CsMn3WSi8O24 (P2, No. 3) by r2SCAN => cell volume per atom 13.9 A^3/atom
KLiTlGaF6 (F-43m, No. 216) by r2SCAN => cell volume per atom 13.2 A^3/atom
CsZr2(AsO4)3 (P213, No. 198) by r2SCAN => cell volume per atom 16.8 A^3/atom
ZnIn2SnSb4 (I-42m, No. 121) by r2SCAN+rVV10 => cell volume per atom 32.9 A^3/atom
TiMoC2 (P-6m2, No. 187) by r2SCAN => cell volume per atom 10.2 A^3/atom
L12 YPt3 (Pm-3m) by r2SCAN => cell volume per atom 17.2 A^3/atom; vs expt.: volume 16.84 Å³/atom (diffraction)
AgZnAl (P-3m1, No. 164) by r2SCAN => cell volume per atom 15.8 A^3/atom
Cu2CdTiO4 (P2/c, No. 13) by HSE06 => cell volume per atom 12.9 A^3/atom
Zr4N5 (C2/m, No. 12) by r2SCAN => cell volume per atom 13.2 A^3/atom
CrGeO5 (Pc, No. 7) by r2SCAN+rVV10 => cell volume per atom 10.0 A^3/atom
Zn4Re2Te3O20 (P-3, No. 147) by r2SCAN+rVV10 => cell volume per atom 12.4 A^3/atom
KBeAs (P4/nmm, No. 129) by HSE06+D3 => cell volume per atom 19.4 A^3/atom
AlTiO3 (C2, No. 5) by r2SCAN+U => cell volume per atom 10.8 A^3/atom
selenium(IV) oxide (SeO2) (Pmc21, No. 26) by r2SCAN => cell volume per atom 14.8 A^3/atom; vs expt.: SeO2 (P42/mbc): volume 14.58 Å³/atom (139 K, diffraction)
LiGeIrO4 (P4122, No. 91) by HSE06 => cell volume per atom 10.6 A^3/atom
Pr2TeF4 (R-3m, No. 166) by r2SCAN+rVV10 => cell volume per atom 17.3 A^3/atom
PbBe3O4 (P-62c) by HSE06 => cell volume per atom 10.3 A^3/atom
TlCoRhO4 (Pnma, No. 62) by r2SCAN => cell volume per atom 12.5 A^3/atom
TcCu49Ge6 (Pmm2, No. 25) by r2SCAN => cell volume per atom 11.9 A^3/atom
Sr4Ni3O10 (Pbca) by r2SCAN => cell volume per atom 12.2 A^3/atom
Mg7Be15In2Te24 (P1) by HSEsol => cell volume per atom 25.8 A^3/atom
Hf2BN (P63/mmc, No. 194) by r2SCAN => cell volume per atom 12.4 A^3/atom
CuBe3AlO5 (R3m, No. 160) by PBEsol => cell volume per atom 8.0 A^3/atom
CaSb2Br2 (R-3m) by vdW-DF3-opt2 => cell volume per atom 33.8 A^3/atom
Nb12InPbSi4C6 (P-6) by r2SCAN => cell volume per atom 14.7 A^3/atom
LuNi (Pnma, No. 62) by r2SCAN => cell volume per atom 18.4 A^3/atom
Ba6AgS5 (P-3m1, No. 164) by r2SCAN+rVV10 => cell volume per atom 33.5 A^3/atom
yttrium hydride oxide (YHO) (Pnma, No. 62) by r2SCAN => cell volume per atom 12.5 A^3/atom
V12Al3C8 (P63/mcm, No. 193) by r2SCAN => cell volume per atom 10.8 A^3/atom
Sc2W7 (I4/mmm, No. 139) by r2SCAN => cell volume per atom 17.5 A^3/atom
Li8PbHg4Sn3Te16 (Pm, No. 6) by r2SCAN+rVV10 => cell volume per atom 32.6 A^3/atom
TcGe (P213, No. 198) by r2SCAN => cell volume per atom 14.5 A^3/atom